PbAlO(BO3) in Pnma; revPBE; volume: 12.5 Å3/atom [lab value: volume 11.33 Å³/atom (diffraction)]
alpha-Zn$_{2}$SiO$_{4}$; r2SCAN+D3; formation enthalpy: -2.27 eV per atom [lab value: formation enthalpy -1636.5 kJ/mol (willemite, 298 K)]
triclinic Ba$_{6}$Al$_{4}$(B$_{6}$O$_{13}$)(B$_{6}$O$_{14}$)(BO$_{3}$)$_{2}$ in P-1, structure from r2SCAN relaxation; DD-RSH-CAM with spin-orbit coupling; calculated E$_{g}$: 8.74 eV
tetragonal TmPO$_{4}$ in I4$_{1}$/amd; B3LYP (remark: 4f levels left out); calculated smallest valence-to-conduction band separation at the same k-point: 8.27 eV
grossite (CaAl$_{4}$O$_{7}$); r2SCANh; formation enthalpy: -3.34 eV per atom [lab value: formation enthalpy -4025.8 kJ/mol (298 K)]
GGG (Gd$_{3}$Ga$_{5}$O$_{12}$); BEEF-vdW; formation enthalpy: -2.51 eV per atom
2H-MoSe$_{2}$; DFT-LDA; C$_{33}$: 52.4 GPa; C$_{44}$: 20.4 GPa; C$_{66}$: 75.5 GPa [lab value: C33 54.9 GPa (femtosecond pump-probe), C44 18.8 GPa (single crystal, micro-Brillouin light scattering), C66 71 GPa (single crystal, micro-Brillouin light scattering)]
orthorhombic NaGe$_{3}$P$_{3}$ in Pmc2$_{1}$; MS2; formation enthalpy: -0.20 eV per atom
trigonal Cs$_{2}$HfF$_{6}$ in P-3m1; revPBE; calculated E$_{g}$: 7.02 eV
C15 ScIr$_{2}$ in Fd-3m; revPBE; formation enthalpy: -0.74 eV per atom [lab value: formation enthalpy -198.9 kJ/mol (powder, direct synthesis calorimetry)]
L10 FePt; optB88-vdW; speed of sound for longitudinal waves: 4.68 km s⁻¹; speed of sound (shear): 2.47 km s⁻¹; Debye temperature (Θ$_{D}$): 338 K [lab value: FePt (L1_0, P4/mmm): Debye temperature 340 K (correlated Debye model)]
InI in Cmcm; BLYP (remark: it relaxed far from the starting structure); unit-cell parameter a: 5.161 angstrom; b: 22.793 angstrom; length of lattice vector c: 5.162 angstrom [lab value: a = 4.763, b = 12.781, c = 4.909 Å (diffraction, on the paper's own axes)]
NaOsO3 in Pnma; DFT (PBE); C$_{33}$: 254 GPa; C$_{44}$: 67.2 GPa; C$_{66}$: 70.8 GPa
ZrSiS in P4/nmm; optB88-vdW; isotropic modulus of rigidity: 89.4 GPa; isotropic Young's modulus: 218 GPa; ν (polycrystalline): 0.218; C$_{11}$: 253 GPa; C$_{12}$: 69.2 GPa; C$_{13}$: 77.3 GPa
ZnTe; B3LYP; calculated smallest valence-to-conduction band separation at the same k-point: 2.05 eV [lab value: band gap 2.28 eV (298 K)]
orthorhombic SmAlO$_{3}$; r2SCAN0; electronic dielectric constant: 3.78
Ba2CuTeO6 in C2/m; DFT (PBEsol); volume: 14.1 Å3/atom [lab value: Ba2CuTeO6 (I4/m): volume 13.50 Å³/atom (diffraction)]
Nd2Ti2O7 in P21; HSE06+D3; static relative permittivity: 32.3 [lab value: static permittivity 36.5 (ceramic, at 9.1 GHz)]
InTe-II; rVV10 (remark: the same as without the splitting, since it is a metal in rVV10); highest Γ-point phonon frequency including LO-TO splitting: 75.4 cm-1
cubic Co$_{3}$O$_{4}$; r2SCAN0; volume: 9.3 Å3/atom [lab value: volume 9.43 Å³/atom (296 K, diffraction)]
trigonal CoBr$_{2}$ in P-3m1, cell and atomic positions from r²SCAN+U+rVV10; HLE17; calculated E$_{g}$: 1.83 eV [lab value: CoBr2 (P-3m1): band gap 3.0 eV (film, 1 layer, scanning tunnelling spectroscopy)]
orthorhombic PrNi in Cmcm; DFT-LDA; volume: 20.6 Å3/atom [lab value: volume 22.06 Å³/atom (diffraction)]
monticellite (CaMgSiO$_{4}$) in Pnma; r2SCAN meta-GGA; unit-cell parameter a: 11.091 angstrom; b: 6.366 angstrom; length of lattice vector c: 4.815 angstrom [lab value: a = 11.11, b = 6.389, c = 4.828 Å (diffraction, on the paper's own axes)]
BeI2 in I41/acd; r2SCAN meta-GGA; volume: 35.7 Å3/atom [lab value: volume 33.01 Å³/atom (diffraction)]